| Formula | Space group | System | Method | Remark | Result | experimental value |
|---|---|---|---|---|---|---|
| ScAu5 | P-62m | - | r2SCAN | - | bulk resistivity at room temperature 22 μΩ-cm | - |
| ordered ScRhTe0.5S0.5 | P-4m2 | - | HSE12 | doubtful: it includes the strain energy of another functional's geometry | mixing energy relative to ScRhTe and ScRhS in the F-43m structure 51.02 meV per atom | - |
| SrCaMgN6C6O6 | R3 | - | r²SCAN+D3(BJ)-ATM | - | volume per atom 10 Å^3/atom | - |
| KCaClBr2 | Cmcm | - | PBEsol | - | volume per atom 30 Å^3/atom | - |
| In2AlPSb2 | I-4m2 | - | PBEsol | - | computed band gap 0.2 eV | - |
| HfTiMnNi | P4mm | - | HSE06 | - | DOS near E_F (about ±0.2 eV) 0.452 states/eV per atom; mean Fermi velocity ⟨v_F⟩ 4.302 10⁵ m/s; shear modulus (VRH average) 77.62 GPa; Young's modulus (Voigt–Reuss–Hill average) 202.5 GPa; elastic stiffness c11 302.2 GPa; elastic stiffness c12 123.5 GPa | - |
| TaVAu6 | Cmmm | - | PBEsol | - | lowest zone-center optical phonon frequency (negative if imaginary) 47.73 1/cm | - |
| FeCo2AlC | P4/mmm | -1% equibiaxial strain in (100) | HSE06 | doubtful: the reference from which the result counts may be unsound | lowest zone-center optical phonon frequency (negative if imaginary) 20.56 1/cm | - |
| ordered Ga0.2In0.8As0.6P0.4 | R3m | at 3 gigapascals | PET-OMat-S (machine-learned potential) | - | lowest zone-center optical phonon frequency (negative if imaginary) 30.78 1/cm | - |
| MgCd2S2Se | I-4m2 | +2.4% equibiaxial strain in (001) | LDA | - | computed band gap 1.3 eV | - |
| CaGe4O9 | C2 | -1% equibiaxial strain in (010) | r2SCAN | - | maximum first-shell Ca–neighbour separation r_max 2.580 angstrom; perpendicular strain ε_⊥ along the (010) normal 0.953 % | - |
| LiInS2 | P3m1 | - | HSEsol | - | volume per atom 20 Å^3/atom | LiInS2 (Pna21): volume = 22.43 Å³/atom (diffraction) |